Formula; Symmetry; experiment; Functional; Remark; E_form [eV/atom]
Ga3AlSbAs3; Pmm2; -; DFT (PBEsol); -; -0.26
Sc-Ag-Al compound ScAgAl; P-6m2; -; vdW-DF3-opt1; -; -0.42
W2MoNi; P4/mmm; -; WC; -; 0.14
Pt₂SSeTe₂; R3m; -; DFT-LDA; doubtful: it includes the strain energy of another functional's geometry; 0.03
VZr2CN2; Imm2; -; DFT (PBEsol); -; -1.31
half-Heusler ZrCoAs; -; -; DFT-LDA; -; -1.01
cadmium mercury zinc selenide (Cd₂HgZn₃Se₆); P3m1; -; vdW-DF-C09; -; -0.47
Mg-Ir compound MgIr₃; Imm2; -; PET-OMat-S (machine-learned potential); -; -0.25
palladium silicide (PdSi₂); Fm-3m; -; HSE06 hybrid DFT; doubtful: it includes the strain energy of another functional's geometry; -0.22
tantalum titanium hafnium silicide (TaTiHf₄Si₄); P4/m; -; SCAN+rVV10; -; -0.80
As4O2SeS3; P1; -; HSE06+D3(BJ); -; -0.48
SrO2; Cmcm; SrO2 (I4/mmm): formation enthalpy = -633.6 kJ/mol (298 K, Kubaschewski thermochemical tables); BEEF-vdW; -; -1.99
Sc-Ni-Pd compound Sc₉Ni₂Pd; Immm; -; PET-OMat-S (machine-learned potential); -; -0.30
nickel platinum nitride (Ni₃PtN); Pm-3m; -; HSE06 hybrid DFT; -; -0.01
half-Heusler LaPtBi; F-43m; -; DFT (PBEsol); -; -1.03
Li3H3ICl2Br3; Cm; -; DFT (PBEsol); -; -1.02